Computed values

With PBE+D3(BJ), we obtain for rhombohedral S3 Sb2 (space group R-3m) a calculated E_gap of 0.23 eV. When S3 Sb2 (antimonite, Pnma) is measured, the band gap is 1.7 eV. Calculations on hexagonal ordered W0.5Mo0.5S2 (space group P-6m2) (+1.2% uniaxial strain parallel to [0001]) with GFN1-xTB (tight binding) (remark: doubtful: it relaxed to a cell whose proportions differ from the given one's by over 8%) yield a calculated E_gap of 0.94 eV. Measurements on unstrained W0.5Mo0.5S2 (alloy, P63/mmc) find a band gap of 1.4 eV (photoluminescence at ambient conditions). With PBE+SOC, we obtain for orthorhombic O4 V1 Y1 (space group Cmmm) (under an applied pressure of 7.5 GPa) a calculated E_gap of 0.63 eV. Experiment gives O4 V1 Y1 (I41/amd) at ambient pressure a band gap of 3.7 eV (host lattice of activated phosphor). Calculations on Cd1 Te1 (+1% (110) biaxial strain, out-of-plane dimension fixed) with DFT (PBEsol) yield a calculated E_gap of 0.56 eV. In experiments on unstrained Cd1 Te1 (F-43m), the band gap is 1.44 eV (298 K). With DFT (PBEsol), we obtain for monoclinic Ge1 N4 Si2 (space group Pm) (-1.6% uniaxial strain parallel to [001]) a calculated E_gap of 3.67 eV. With DFT (r2SCAN), we obtain for orthorhombic Ba1 Hf1 In1 Si2 (space group Cmmm) a calculated E_gap of 0.00 eV. With DFT (PBE), we obtain for orthorhombic ordered GaTe0.5Se0.5 (space group Pbcm) a calculated E_gap of 0.19 eV. In experiments on GaTe0.5Se0.5 (alloy, monoclinic, C2/m), the band gap is 1.8 eV (nanostructure, photoluminescence). Calculations on beta-SiC with GW (G0W0@PBE) yield a calculated E_gap of 2.22 eV. Experimentally, SiC (F-43m) has a band gap of 2.39 eV (3C). Calculations on K10N3I (space group P-6m2) (+1.2% uniaxial strain along [0001]) with revPBE yield a calculated E_gap of 0.00 eV. Calculations on tetragonal Hf1 Ni2 Si2 (space group I4/mmm) (-1% (001) biaxial strain) with rVV10+SOC yield a calculated E_gap of 0.00 eV. Calculations on AgPt3B (space group P6/mmm) with DFT (r2SCAN) yield a calculated E_gap of 0.00 eV. With DFT (PBE), we obtain for Zr2Ge2TeO (space group P4mm) a calculated E_gap of 0.00 eV. Calculations on rhombohedral B6 O1 (space group R-3m) (uniaxially strained by +1.6% along [1-100], zero transverse strain) with DFT (PBEsol) yield a calculated E_gap of 1.77 eV. With DFT-LDA, we obtain for YSc4AlN6 (space group Pm) (remark: doubtful: the gap is so narrow that the bands may be crossed or inverted) a calculated E_gap of 0.07 eV. With r²SCAN+rVV10, we obtain for Sn5S3Se7 (space group Cm) a calculated E_gap of 0.86 eV. Calculations on orthorhombic ordered In0.5Al0.5As0.5P0.5 (space group Pmn2_1) with HSE06@PBE yield a calculated E_gap of 2.02 eV. Calculations on Al2B3N4P (space group Imm2) with DFT (r2SCAN) yield a calculated E_gap of 1.34 eV. With DFT (PBEsol), we obtain for rhombohedral ordered Ga0.5Al0.5N (space group R3m) a calculated E_gap of 2.67 eV. With HSE06@PBE, we obtain for trigonal ordered AlSe0.5S0.5 (space group P-3m1) a calculated E_gap of 1.94 eV. Calculations on monoclinic Al1 Ga1 Se3 (space group C2/m) (lattice parameters set to GaAlS3 values) with DFT (PBEsol) yield a calculated E_gap of 0.71 eV. With DFT (PBEsol), we obtain for orthorhombic Co1 Fe1 Ni1 Pt1 (space group Pmmm) (+1.2% (010) biaxial strain) a calculated E_gap of 0.00 eV. With hybrid DFT (HSE06), we obtain for ZnSiO3 (space group Pmn21) a calculated E_gap of 4.44 eV. Calculations on monoclinic ordered In0.25Ga0.375Al0.375N (space group Pm) ([001]–[010] shear strain: +1.12%) with DFT (PBE) yield a calculated E_gap of 1.00 eV. Calculations on rock-salt MgS (space group Fm-3m) ([001]–[110] shear strain: +3.6%) with GW (G0W0@PBE) yield a calculated E_gap of 3.93 eV.